GaNbC2 (space group P63mc), (10-10) surface, 14.9 Å film
functional: PBEsol
E_vac − E_VBM: 3.40 eV

hafnon (HfSiO₄), (110) slab, 9.3 Å film
functional: PBE0@PBE
E_vac − E_VBM: 9.57 eV

PtS₂ (space group P3̄m1, no. 164), 2D slab, 2 layers
functional: PBE+D3(BJ)
E_vac − E_VBM: 5.52 eV

ordered Hf₀.₅Zr₀.₅O₂(010) (space group P2₁/c, no. 14), 9.8 Å film
functional: r2SCAN
E_vac − E_VBM: 8.00 eV

ordered InSe₀.₅S₀.₅ (space group P3m1, no. 156), 2D slab, 3 layers
functional: revPBE+D3(BJ)
remark: doubtful
E_vac − E_VBM: 5.72 eV

ordered W₀.₅Mo₀.₅Te₂ (space group Pmma, no. 51), 2D slab, 2 layers
functional: HSE06@PBE
E_vac − E_VBM: 4.82 eV

WSSe, neutral vacant Se site (Va_Se) in a sheet, 36-atom cell
functional: PBEsol
remark: doubtful
E_vac − E_VBM: 5.18 eV

Mg₃H₂Cl₄, (100)-oriented film, about 7 Å thick (on the ordered crystal's own axes), with Br for the outermost Cl
functional: PBE
E_vac − E_VBM: 7.25 eV

PtSSe (space group P21/m), sheet, 1 layer
functional: LDA
E_vac − E_VBM: 6.10 eV

wurtzite GeC (space group P63mc), (10-10) surface, 11.3 Å film, hydrogen-capped
functional: r2SCAN
E_vac − E_VBM: 4.48 eV

ordered Sn₀.₅Ge₀.₅O₂(100) (space group P4̄2₁m, no. 113), 6.9 Å film
functional: PBE+D3(BJ)
E_vac − E_VBM: 7.80 eV

4H-Ge(101̄0), 6.9 Å film, hydrogen-capped
functional: LDA
E_vac − E_VBM: 4.46 eV

BaHgO₂(112̄0) (space group R3̄m, no. 166), 4.2 Å film
functional: PBE0@PBE
E_vac − E_VBM: 6.33 eV

BiSbTe₃ (space group R3m, no. 160), 2D slab, 1 layer
functional: LDA
E_vac − E_VBM: 5.32 eV

In₃Ga₂AlP₆(100) (space group C2, no. 5), 12.0 Å film
functional: r2SCAN
E_vac − E_VBM: 5.60 eV

wurtzite GaAs(101̄0) (space group P6₃mc, no. 186), 6.9 Å film
functional: r2SCAN
E_vac − E_VBM: 5.21 eV
measured: GaAs (F-43m): ionisation energy = 5.4 eV (clean surface prepared in UHV, approximate)

InAl₂P₃(100) (space group Imm2, no. 44), 4.0 Å film
functional: LDA
E_vac − E_VBM: 6.06 eV

Al₆As₂PSb₃(010) (space group Cm, no. 8), 12.5 Å film
functional: PBE
E_vac − E_VBM: 4.96 eV

ordered Zr₀.₅Ti₀.₅O₂(110) (space group C2/m, no. 12), 3.7 Å film
functional: LDA
E_vac − E_VBM: 7.54 eV

CdP₄(010) (space group P2₁/c, no. 14), 10.2 Å film
functional: r2SCAN
remark: doubtful: the cells may differ in a second way, such as a distortion that only some of them made, so their differences needn't come from the stated change
E_vac − E_VBM: 4.78 eV

NaBaP(101̄0) (space group P6̄2m, no. 189), 6.8 Å film
functional: PBE
E_vac − E_VBM: 2.59 eV

orthorhombic SnSe (space group Pnma, no. 62), 2D slab, 3 layers
functional: optB88-vdW
E_vac − E_VBM: 4.61 eV
measured: SnSe (orthorhombic (GeS-type, Pnma)): ionisation energy = 4.92 eV ((100) face, XPS secondary cut-off)

ScIn3Te4 (space group I-42m), (100) surface, 4.1 Å film
functional: PBE
E_vac − E_VBM: 4.97 eV

LuNbO₄(001) (space group P2/c, no. 13), 7.8 Å film
functional: HSE06@PBE
E_vac − E_VBM: 8.51 eV

YAlInN₃(112̄0) (space group P3m1, no. 156), 9.7 Å film
functional: rVV10
E_vac − E_VBM: 3.97 eV

Sr₂HfO₄(010) (space group Pbam, no. 55), 5.2 Å film
functional: PBE
E_vac − E_VBM: 4.03 eV

RbLiS(100) (space group P4/nmm, no. 129), 13.1 Å film
functional: HSE06@PBE
E_vac − E_VBM: 4.54 eV

WTe₂, 2D slab
functional: LDA
E_vac − E_VBM: 4.98 eV

B₃N₂P(100) (space group Imm2, no. 44), 6.9 Å film
functional: LDA
E_vac − E_VBM: 6.08 eV

ordered ZnS₀.₈Te₀.₂(100) (space group I4̄m2, no. 119), 3.9 Å film
functional: HSE06
remark: doubtful: the cells may differ in a second way, such as a distortion that only some of them made, so their differences needn't come from the stated change
E_vac − E_VBM: 5.47 eV

LiAlS₂(112̄0) (space group P3m1, no. 156), 7.5 Å film
functional: PBEsol+D3
E_vac − E_VBM: 6.02 eV

LuCuNI (space group P3m1), (11-20) surface, 3.7 Å film
functional: PBE+D3(BJ)
E_vac − E_VBM: 4.05 eV